Task: estimate the GLLB-SC result for PbSi3C4 (P3m1).
Answer: calculated bandgap energy 1.3 eV

Task: estimate the HSEsol result for the (11-20) face of CdPbSeTe (P3m1) (6.9 Å slab).
Answer: calculated bandgap energy 2.2 eV

Task: estimate the LDA result for AlIn2NP2 (Pm).
Answer: calculated bandgap energy 0.0 eV

Task: estimate the PBE+D3 result for the (110) face of antifluorite rubidium selenide (23.0 Å slab).
Answer: calculated bandgap energy 1.6 eV

Task: estimate the PBEsol result for a slab model of the (111) surface of rhodium (roughly 11 angstroms thick).
Answer: calculated bandgap energy 0.0 eV

Q: What does HSE06@PBE give for the (001) surface of BaSiN2 (Cmce) (3.8 Å film)?
A: The calculated bandgap energy is 2.3 eV.
Measurements on bulk BaSiN2 (Cmce) find a band gap of 4.1 eV (powder, diffuse reflectance).

Task: estimate the HSE06@PBE result for InGaMgO4 (R3m).
Answer: calculated bandgap energy 3.6 eV

Task: estimate the HSE06 result for the (11-20) face of ordered Hf0.5Ti0.5CoSb (R3m) (4.2 Å slab) (remark: doubtful: the step to a band edge, which was taken from another method's bands, may not hold here).
Answer: calculated bandgap energy 0.8 eV

Q: What does PBE0@PBE give for a two-dimensional crystal of BiSbSe2Te (C2/m) (1 ML)?
A: The calculated bandgap energy is 2.0 eV.
As measured, bulk BiSbSe2Te (phase not stated) has a band gap of 0.3 eV (single crystal, approximate, bulk gap of topological insulator).

Q: What does PBE0@PBE give for La2GeBr2 (R-3m)?
A: The calculated bandgap energy is 1.3 eV.

Task: estimate the LDA result for a two-dimensional crystal of SrBiS2F (P4/nmm) (1 ML).
Answer: calculated bandgap energy 0.7 eV
Experimentally, bulk SrBiS2F (tetragonal layered, P4/nmm) has a band gap of 1.07 eV (powder, optical absorption).

Task: estimate the HSE06@PBE result for a sheet of WMoS4 (Pmmn) (2 layers).
Answer: calculated bandgap energy 1.8 eV
When WMoS4 (alloy, P63/mmc) is measured, the optical gap is 1.87 eV (1 layer, reflectance contrast at room temperature).

Q: What does PBEsol give for a two-dimensional crystal of B2CSe?
A: The calculated bandgap energy is 0.4 eV.

Q: What does r²SCAN give for a two-dimensional crystal of ordered GeS0.5Se0.5 (P21/m) (N = 2 layers)?
A: The calculated bandgap energy is 1.4 eV.
In the lab, bulk GeS0.5Se0.5 (alloy, Pnma) shows a band gap of 1.38 eV (polarised absorption and photoreflectance).

Task: estimate the LDA result for the (110) face of face-centered tetragonal indium (9.7 Å slab).
Answer: calculated bandgap energy 0.0 eV
Experimentally, bulk In (I4/mmm) has a band gap of 0 eV (a metal, no gap).

Task: estimate the LDA result for a sheet of BaPbSn2F8 (C2/m) (2 layers).
Answer: calculated bandgap energy 3.9 eV

Task: estimate the HSE06@PBE result for a (110) film of AlP (about 12 Å thick, with N for the outermost P).
Answer: calculated bandgap energy 1.3 eV

Task: estimate the HSE06@PBE result for the (001) face of cesium selenide (Pnma) (21.4 Å slab).
Answer: calculated bandgap energy 2.4 eV

Task: estimate the HSEsol result for a two-dimensional crystal of ordered HfS0.5SeTe0.5.
Answer: calculated bandgap energy 0.7 eV

Q: What does PBE give for SnGeSe2 (R3m)?
A: The calculated bandgap energy is 0.3 eV.

Task: estimate the PBE+D3(BJ) result for ordered W0.75Mo0.25Se1.5Te0.5 (Pm).
Answer: calculated bandgap energy 0.6 eV

Q: What does HSE06@PBE give for the (010) face of ordered In0.6Al0.4P0.8Sb0.2 (Cm) (6.2 Å slab)?
A: The calculated bandgap energy is 1.1 eV.

Task: estimate the HSE06@PBE result for c-boron nitride.
Answer: calculated bandgap energy 5.9 eV
Experimentally, it has a band gap of 6.3 eV (zincblende, single crystal, indirect, band edge emission).

Q: What does HSE06@PBE give for the (11-20) face of ordered Cd0.5Zn0.5S0.5Se0.5 (R3m) (4.1 Å slab)?
A: The calculated bandgap energy is 3.2 eV.
In experiments on Cd0.5Zn0.5S0.5Se0.5 (wurtzite, P63mc), the band gap is 2.43 eV (film, 300 K, optical transmission).

Task: estimate the r²SCAN result for Cr3Fe (Fm-3m) (remark: not the ground state).
Answer: calculated bandgap energy 0.0 eV

Q: What does HSE06@PBE give for Cd2MgZnS2Se2 (Fmm2)?
A: The calculated bandgap energy is 2.1 eV.

Task: estimate the PBE result for hexagonal tungsten disilicide (P6422).
Answer: calculated bandgap energy 0.0 eV
When WSi2 (hexagonal, P6222) is measured, the band gap is 0.4 eV (film, thermal gap from intrinsic region above 800 K, metastable phase, sheet resistivity vs temperature).

Task: estimate the LDA result for In2Ga3P5 (R3m).
Answer: calculated bandgap energy 0.8 eV
In the lab, Ga0.6In0.4P (alloy, F-43m) shows an optical gap of 1.85 eV (continuous film 3-3.5 nm thick on GaP(111), ion-implanted and annealed, light absorption edge extrapolation).

Task: estimate the PBE result for a slab model of the (110) surface of ordered InTe0.5Se0.5 (roughly 9 Å in thickness, a {100} face of the cubic parent, outermost indium substituted with lanthanum).
Answer: calculated bandgap energy 0.0 eV

Q: What does HSE06 give for a two-dimensional crystal of bismuth telluride (R-3m) (N = 3 layers)?
A: The calculated bandgap energy is 0.8 eV.
As measured, Bi2Te3 (R-3m) has a band gap of 0.1 eV (film, 2 layers, Scanning tunnelling spectroscopy).

Task: estimate the HSE06@PBE result for a two-dimensional crystal of ordered W0.5Mo0.5Se1.5Te0.5.
Answer: calculated bandgap energy 1.9 eV

Q: What does r²SCAN give for the (010) face of Ba3Al2Si2 (Immm) (10.0 Å slab)?
A: The calculated bandgap energy is 0.0 eV.